Task: estimate the r²SCAN result for orthorhombic Cs₂KAlP₂ (Ibam, No. 72).
Answer: volume per atom 32.5 A^3/atom

Q: What does r²SCAN+U give for monoclinic NiFe₂F₆ (C2/m, No. 12)?
A: The calculated E_gap is 2.82 eV.

Q: What does PBE give for rhombohedral Na₃YBr₆ (R3, No. 146)?
A: The total magnetic moment per atom is 0.00 Bohr magnetons per atom.

Task: estimate the r²SCAN+U result for triclinic KMn₂O₄ (P1, No. 1).
Answer: volume per atom 13.5 A^3/atom

Task: estimate the r²SCAN result for monoclinic Li₂AgF₆ (C2/m, No. 12).
Answer: theoretical density 4.10 g/cm^3, E_hull (compound itself excluded from the hull) 17 meV per atom and cohesive energy 3.22 eV atom⁻¹

Task: estimate the r²SCAN result for trirutile ZnTa₂O₆.
Answer: enthalpy of formation -2.79 eV atom⁻¹

Task: estimate the HSE06 result for trigonal K₂SO₃ (P-3m1, No. 164).
Answer: calculated smallest direct band-gap energy Eg,dir 6.61 eV

Q: What does HSE06 give for rhombohedral Cs₄CdAs₂ (R-3m, No. 166)?
A: The calculated smallest direct band-gap energy Eg,dir is 1.44 eV.

Q: What does r²SCAN give for hexagonal HfIrSn (P-62m, No. 189)?
A: The bulk modulus is 180 GPa.

Q: What does r²SCAN give for monoclinic K₂ZrF₆ (C2/c, No. 15)?
A: The volume per atom is 14.4 A^3/atom.
Experimentally, K2ZrF6 (C2/c) has a volume of 14.49 Å³/atom (295 K, diffraction).

Q: What does r²SCAN+rVV10 give for monoclinic RbTl₃PbTe₃ (C2/m, No. 12)?
A: The total magnetic moment per atom is 0.00 Bohr magnetons per atom.

Q: What does r²SCAN give for cubic MgNi₂Bi (Fm-3m, No. 225)?
A: The volume per atom is 15.6 A^3/atom.

Task: estimate the HSE06+D3 result for RbAuBr4 (P21/c).
Answer: volume per atom 32.1 A^3/atom
When it is measured, the volume is 33.87 Å³/atom (diffraction).

Task: estimate the r²SCAN result for TmMgAg2Zn2 (C2221).
Answer: enthalpy of formation -0.26 eV atom⁻¹

Q: What does r²SCAN give for hexagonal BaIr₂In₉ (P6/mmm, No. 191)?
A: The calculated E_gap is 0.00 eV.

Task: estimate the PBE result for monoclinic Hf₅Sn₂S₁₂ (C2/m, No. 12).
Answer: theoretical density 4.31 g/cm^3, E_hull (compound itself excluded from the hull) 16 meV per atom and cohesive energy 5.28 eV atom⁻¹

Q: What does HSE06 give for tetragonal K₄CuF₆ (I4/mmm, No. 139)?
A: The calculated smallest direct band-gap energy Eg,dir is 3.70 eV and the theoretical density is 2.86 g/cm^3.

Task: estimate the r²SCAN+rVV10 result for CrTeI (Pmma).
Answer: enthalpy of formation -0.47 eV atom⁻¹

Task: estimate the r²SCAN+rVV10 result for hexagonal KV₃Sb₅ (P6/mmm, No. 191).
Answer: enthalpy of formation -0.30 eV atom⁻¹

Q: What does r²SCAN+rVV10 give for tetragonal CsAlI₄ (I-42m, No. 121)?
A: The calculated smallest direct band-gap energy Eg,dir is 3.89 eV.

Q: What does r²SCAN+rVV10 give for Rb3BiSe3 (P213)?
A: The enthalpy of formation is -1.12 eV atom⁻¹.

Task: estimate the HSE06 result for monoclinic CdC₂O₄ (P2₁/c, No. 14).
Answer: calculated E_gap 5.23 eV

Q: What does DD-r²SCANH with spin-orbit coupling give for trigonal CaZn₂N₂ (P-3m1, No. 164)?
A: The minimum direct energy gap less the fundamental gap with the dielectric-dependent hybrid DD-r²SCANH is 0.00 eV.

Q: What does r²SCAN give for cubic Cu₂MnO₄ (Fd-3m, No. 227)?
A: The theoretical density is 5.80 g/cm^3, the E_hull (compound itself excluded from the hull) is 134 meV per atom, the cohesive energy is 4.36 eV atom⁻¹ and the N(EF) is 0.17 per eV per atom.

Q: What does r²SCAN give for triclinic TlGaSn₂Se₆ (P1, No. 1)?
A: The theoretical density is 5.35 g/cm^3, the E_hull (compound itself excluded from the hull) is 11 meV per atom and the cohesive energy is 3.18 eV atom⁻¹.
In experiments on TlGaSn2Se6 (trigonal, R3), the density is 5.6301 g/cm³ (X-ray density).

Q: What does HSE06 give for tetragonal NaTlF₂ (P4/mmm, No. 123)?
A: The calculated E_gap is 3.70 eV.

Q: What does r²SCAN give for monoclinic Zr₇Be₂Te₂ (C2/m, No. 12) (non-spin-polarized)?
A: The enthalpy of formation is -0.45 eV atom⁻¹.

Task: estimate the HSE06 result for RbTlBr2 (R-3m).
Answer: calculated E_gap 4.17 eV

Task: estimate the r²SCAN+U result for Cs2CrMoCl6 (P-1).
Answer: theoretical density 3.43 g/cm^3 and E_hull (compound itself excluded from the hull) 64 meV per atom

Q: What does PBE give for orthorhombic Cs₂Tl₂Bi (Cmce, No. 64)?
A: The total magnetic moment per atom is 0.00 Bohr magnetons per atom.

Q: What does r²SCAN give for trigonal Be₂CdAs₂ (P-3m1, No. 164)?
A: The total magnetic moment per atom is 0.00 Bohr magnetons per atom.

Q: What does r²SCAN give for Ba2SbTe (P21/c)?
A: The theoretical density is 4.83 g/cm^3, the E_hull (compound itself excluded from the hull) is 63 meV per atom and the cohesive energy is 3.83 eV atom⁻¹.